Computed values

Formula	Space group	System	expt.	Theory	Result
GaAlBi2	P3m1	-1.6% uniaxial strain parallel to [0001]	-	GGA-PBEsol	energy relative to the unstrained cell 2.020 meV/atom; uniaxial stress, positive in tension -1.249 GPa
Mo6SnS8	R-3	+0.8% (10-10) biaxial strain	unstrained Mo6SnS8 (R-3): a = 9.174, c = 11.367 Å (powder, diffraction)	GGA-PBEsol	lattice constant c 11.43 Å; density 5.831 g/cm³; mean distance to the nearest neighbour 2.422 Å; shortest distance from Mo to its first shell of neighbours 2.379 Å; longest distance from Mo to its first shell of neighbours 2.757 Å; strain normal to the (10-10) plane -0.911 %
MgCdSSe	P3m1	+3.6% uniaxial strain parallel to [11-20]	-	GGA-PBEsol	volume 25.6 Å³ per atom
Cd2ZnTe3	I-4m2	-2% (001) biaxial strain	-	PW91	energy relative to the unstrained cell 3.708 meV/atom; mean in-plane stress, positive in tension -0.885 GPa